compound  space group  system  theory  remark  result  experimental value
ScInSi2O7  C2/c, #15  -  r2SCAN+rVV10  -  mean electron effective mass 0.47 electron masses  -
InGa3Al2As6  Cm, #8  -  PBEsol  -  volume 24.2 Å³ per atom  -
monoclinic tungstia  P2_1/c, #14  +1% [010] uniaxial strain  PBEsol  -  longest distance from W to its first shell of neighbours 2.066 Å; mean transverse strain -0.650 %  -
CdSnS2  R3m, #160  -0.75% [1-100] uniaxial strain  PBE+D3(BJ)  doubtful  mean electronic relative permittivity 9.268; long-wavelength refractive index (mean over directions) 3.044  -
Zr2SSe3  P-3m1, #164  P-3m1-type order, 25% pairs of dissimilar atoms  rev-vdW-DF2  doubtful: the gap is so narrow that the bands may be inverted  hole mass (harmonic mean over directions) 0.255 m_e  -
2H-gallium monoarsenide  -  -  PET-OMat-S+D3(BJ) (machine-learned potential)  -  lowest optical phonon at the zone centre (negative if imaginary) 48.41 cm⁻¹  -
Ba2AlTaO6  P4/mmm  +2% biaxial strain in the (001) plane, other dimensions held  r²SCAN  doubtful  hole mass (harmonic mean over directions) 1.422 m_e  -
ScSi3  Pm-3m, #221  -  LDA  -  volume 14.8 Å³ per atom  -
TaNbN2  P-6m2  -  MS2  doubtful: it includes the strain energy of another functional's geometry  formation energy -1.10 eV per atom  -
cobalt monoselenide  P6_3/mmc, #194  +1.5% [0001] uniaxial strain  CHGNet 0.3.0 (machine-learned potential)  doubtful: it relaxed to a cell whose proportions differ from the given one's by over 8%  volume 14.3 Å³ per atom  unstrained CoSe (P63/mmc): volume = 15.12 Å³/atom (diffraction)
TiTaCoAl  Pmmm, #47  sheared by +2.25% between the [001] and [100] axes  PBE  -  density of states within about 0.2 eV of the Fermi level 1.043 states/eV per atom; mean Fermi velocity 3.382 10⁵ m/s; energy relative to the unstrained cell 1.198 meV/atom; shear stress 1.148 GPa  -
NbTiGe2Si2  F222, #22  -  PBE  -  formation energy -0.45 eV per atom  -
Ga2PAs  P3m1, #156  -  PBEsol0  -  calculated smallest direct gap 2.509 eV  GaP0.5As0.5 (alloy, F-43m): smallest direct gap = 2.04 eV (polycrystal, 1e+17 carriers per cm³, 300 K, electroreflectance)
wurtzite aluminum monophosphide  -  -  WC  -  volume 20.8 Å³ per atom  -
SiSn  Imm2, #44  -  B3LYP  -  calculated band gap 0.72 eV  -
WMoO6  P2_1, #4  -  PET-MAD-S 1.6 (machine-learned potential)  doubtful: this method may have relaxed the cell to another structure than the given one; without LO-TO splitting  highest zone-center phonon frequency 989 cm⁻¹  -
Sn4S5Se3  Cm, #8  -  PBE+D2  doubtful: it includes the strain energy of another functional's geometry  formation energy -0.44 eV per atom  -
fluorite calcium difluoride  -  +1% strain along the [001] axis, no transverse cell relaxation  MACE-MPA-0 (machine-learned potential)  -  lowest optical phonon at the zone centre (negative if imaginary) 203.8 cm⁻¹  -
manganese monoantimonide  P6_3/mmc, #194  -  PBEsol  -  density 7.695 g/cm³; mean distance to the nearest neighbour 2.689 Å; lattice constant a 4.004 Å; lattice constant c 5.492 Å; mean distance from the Mn site to its 8 nearest neighbours 2.703 Å  density = 6.9 g/cm³ (hexagonal, 298 K), a = 4.14, c = 5.789 Å (NiAs type, 298 K)
HfSnGe2O8  Cmm2, #35  (010)-plane biaxial strain: +1.2%  SevenNet-l3i5 (machine-learned potential)  -  volume 11.4 Å³ per atom  -
Li2AgAu  Fm-3m, #225  -  PET-OMat-S (machine-learned potential)  -  shear modulus (Hill average) 10.94 GPa; Young's modulus (Hill average) 30.52 GPa; elastic constant C11 49.50 GPa; elastic constant C12 47.98 GPa; elastic constant C44 32.89 GPa; Poisson's ratio (Hill average) 0.395  -
K3Mn2Tl  Cmce, #64  -  PBE  -  lattice constant a 14.90 Å; lattice constant b 14.91 Å; lattice constant c 8.603 Å  -
In2GaAlO6  P-6m2, #187  (0001)-plane biaxial strain: -1.5%  PBE  -  volume 11.4 Å³ per atom  -
InGaAl2O6  Cm, #8  -  GLLB-SC  -  mean electron effective mass 0.36 electron masses  -
moly disulfide  P2_1/m, #11  -  LDA (VWN)  -  density of states within about 0.4 eV of the Fermi level 0.331 states/eV per atom  -
MgZn2O3  P3m1  P3m1 order with 17% unlike pairs  SevenNet-l3i5 (machine-learned potential)  -  volume 12.4 Å³ per atom  -
SnGe3Se2S2  Pm, #6  +3% (001) biaxial strain, out-of-plane dimension fixed  HSE06@PBE  -  calculated smallest direct gap 1.633 eV  -
In2AlGaTe6  P1, #1  -  PBEsol  -  volume 33.2 Å³ per atom  -
BaPbSn2S4  C2/m, #12  (010)-plane biaxial strain: +1.5%  PBE  -  calculated smallest direct gap 1.194 eV  -
Ba2ZnBi2  Ibam, #72  (010)-plane biaxial strain: +1.5%  MACE-MPA-0 (machine-learned potential)  -  volume 39.5 Å³ per atom  unstrained Ba2ZnBi2 (Ibam): volume = 36.96 Å³/atom (200 K, diffraction)
Cr2PdB  I-4, #82  -  PBE  -  formation energy -0.05 eV per atom  -
GaAlO3  R3m, #160  (11-20)-plane biaxial strain: -0.8%  TASK  -  hole mass (harmonic mean over directions) 0.886 m_e  -